DFT results

formula & space group & system & functional & remark & result & lab value \\
\hline
wurtzite ClCu & - & (10$\bar{1}$0)-oriented surface, t$_{film}$ = 12.9 Å & PBEsol & - & average nearest-neighbour interatomic distance 2.261 angstrom; slab thickness d between the centres of the outermost atoms 11.03 angstrom; minimum distance between any two atoms 2.240 angstrom & - \\
monoclinic CGeSi$_4$ & Cm, no. 8 & (0 1 0)-oriented surface, t$_{film}$ = 3.6 Å & PBEsol & - & electron affinity (EA) 4.22 eV & - \\
trigonal scandium vanadium nitride (Sc$_2$VN$_3$) & P$\bar{3}$m1, no. 164 & (10$\bar{1}$0)-oriented surface, t$_{film}$ = 5.2 Å & LDA & - & surface energy γ 2.82 J/m2 & - \\
hexagonal intermetallic CoCu & P$\bar{6}$m2, no. 187 & (11$\bar{2}$0)-oriented surface, t$_{film}$ = 6.1 Å & WC & - & average DOS within approximately ±0.2 eV of the Fermi level 1.123 states/eV per atom; DOS spin polarization near E$_F$ -71.81 %; maximum local spin moment 1.859 μ_B & - \\
Sn2SSe3 & P21/m & sheet, 2 layers & rev-vdW-DF2 & - & hole eff. mass (directional harmonic avg.) 0.393 m0 & - \\
monoclinic molybdenum selenide (MoSe$_2$) & P2$_1$/m, no. 11 & ultrathin sheet, number of layers: 4 & LDA & - & cleavage energy E$_{cl}$ 0.24 J/m2 & - \\
CuInO2 & P3m1 & (11-20) surface, 5.1 Å film & revPBE & - & surface energy γ 0.58 J/m2 & - \\
Ga-I & - & (0 1 0)-oriented surface, t$_{film}$ = 7.6 Å & PBEsol & - & surface energy γ 0.91 J/m2 & Ga (Cmce): mean surface energy 0.77 J/m² (293 K) \\
monoclinic tantalum tungsten silicide (TaW$_2$Si$_6$) & C2/m, no. 12 & substitutional Sc impurity at the Ta site, sublattice concentration 1/5 & PBEsol & - & average DOS within approximately ±0.4 eV of the Fermi level 0.219 states/eV per atom & - \\
trigonal titanium molybdenum carbide (TiMoC) & P3m1, no. 156 & - & PBE & - & enthalpy of formation -0.50 eV atom⁻¹ & - \\
MgCd2ZnTe4 & Cm & - & MS2 & - & computed electronic band gap 1.34 eV & - \\
intermetallic YPtCd & - & (110)-cut slab, thickness ~8 Å, Hg replacing the outermost Cd atoms & PBEsol & - & vacuum work function 3.89 eV & - \\
monoclinic As$_3$BGaIn$_4$P$_3$ & Cm, no. 8 & - & PBEsol & doubtful: the gap is so narrow that the bands may be inverted & m$_e$* 0.04 m0 & - \\
orthorhombic tungsten chromium silicide (WCrSi$_4$) & Cmmm, no. 65 & (1 0 0)-oriented surface, t$_{film}$ = 6.7 Å & PET-OMat-S (machine-learned potential) & - & surface energy γ 1.94 J/m2 & - \\
rock-salt CTa & Fm$\bar{3}$m, no. 225 & - & PBEsol & - & average DOS within approximately ±0.2 eV of the Fermi level 0.313 states/eV per atom; ⟨v$_F$⟩ 9.602 10⁵ m/s & - \\
trigonal Ge$_2$S$_5$Sc$_2$ & P$\bar{3}$m1, no. 164 & - & GLLB-SC & - & computed minimum vertical band gap 1.555 eV & - \\
stishovite (SiO2) & P42/mnm & (110) surface, 14.7 Å film & LDA & - & surface energy γ 1.68 J/m2 & SiO2 (amorphous): mean surface energy 0.26 J/m² (296 K, total surface energy, anhydrous, heat of solution) \\
zinc-blende Si$_{0.5}$Ge$_{0.5}$ & - & (1 1 0)-oriented surface, H-terminated 9.9 Å slab & HSE06@PBE & - & computed electronic band gap 1.77 eV & Si0.5Ge0.5 (alloy, amorphous): optical gap 1.45 eV (film, hydrogenated a-Si,Ge:H, about 50 at.% Ge, glow discharge, Tauc plot) \\
tetragonal O$_4$SiTi & I4$_1$md, no. 109 & - & LDA & doubtful: it includes the strain energy of another functional's geometry & energy relative to the composition-weighted average of TiO$_2$ and SiO$_2$ in their P42/mnm forms 75.72 meV atom⁻¹ & - \\
monoclinic intermetallic MnFe$_6$ & C2/m, no. 12 & (1 0 0)-oriented surface, t$_{film}$ = 13.3 Å & PBEsol & - & vacuum work function 3.93 eV & - \\
cubic silver selenide (Ag$_2$Se) & Fm$\bar{3}$m, no. 225 & - & HSE03 & - & computed electronic band gap 0.00 eV & Ag2Se (P212121): band gap 0.2 eV (polycrystal) \\
IrPt & Pmmn & Co substituting for Pt, 1 in 16 & PET-OMat-S (machine-learned potential) & - & energy of substitution -0.17 eV & - \\
rhombohedral CGeSi$_2$ & R3m, no. 160 & (11$\bar{2}$0)-oriented surface, t$_{film}$ = 7.1 Å & PBE & - & vacuum work function 4.67 eV & - \\
trigonal Ge$_3$SiSn$_2$ & P3m1, no. 156 & - & PBEsol & - & average DOS within approximately ±0.4 eV of the Fermi level 0.091 states/eV per atom & - \\